TaVPt2Al2 (P-4m2, #115); HSEsol+SOC; computed band gap 0.62 eV
Au7Pt (Fm-3m); r2SCAN; computed band gap 0.00 eV
HgSiSe (Pmn21, #31); HSE06 (remark: doubtful: it relaxed to a cell whose proportions differ from the given one's by over 8%); wavenumber of the lowest-lying optical phonon at the Brillouin zone centre (negative if imaginary) 19.52 1/cm
Pt2Si (P-62m); r²SCAN+rVV10; electronic DOS in a window of about ±0.2 eV centered on the Fermi energy 0.181 states/eV per atom
SrSi2-type BaSi2; r2SCAN; mean atomic volume 25.5 Å³/atom [measured: BaSi2 (P-3m1): volume = 25.20 Å³/atom (diffraction)]
ZnS (P63mc), +0.5% uniaxial strain along [1-100]; CAM-B3LYP; computed band gap 5.98 eV [measured: unstrained ZnS (zinc blende, F-43m): band gap = 3.68 eV (direct, bulk)]
CaPdAg4 (F-43m, #216); LDA; mean atomic volume 17.9 Å³/atom
Mg2Sc6O (Fm-3m); r2SCAN (remark: without LO-TO splitting); highest optical phonon frequency at Γ 358 1/cm
NbVO5 (Ama2, #40), +2.4% isotropic strain within the (001) plane; HSE06; computed band gap 3.42 eV
HfSn3S3Se5 (P3m1, #156); SevenNet-0+D3(BJ) (machine-learned potential); bulk elastic modulus 33 GPa
Cr4Ru (I4/m, #87), -1% isotropic strain within the (001) plane; r2SCAN; mean atomic volume 11.7 Å³/atom
HfTi2N (Cmmm, #65); HSE03; wavenumber of the lowest-lying optical phonon at the Brillouin zone centre (negative if imaginary) 148.0 1/cm
Si4CGe3 (Amm2, #38); AM05; electronic DOS in a window of about ±0.2 eV centered on the Fermi energy 0.076 states/eV per atom
Ag4Zn2Ga (Cmmm, #65); OFR2; electronic DOS in a window of about ±0.2 eV centered on the Fermi energy 0.316 states/eV per atom
BaRh2Cu3 (P6/mmm, #191); optB88-vdW (remark: doubtful: it includes the strain energy of another functional's geometry); formation enthalpy -0.05 eV per atom
TaTiSn2C4 (P3m1, #156); PET-OMat-S (machine-learned potential); bulk elastic modulus 140 GPa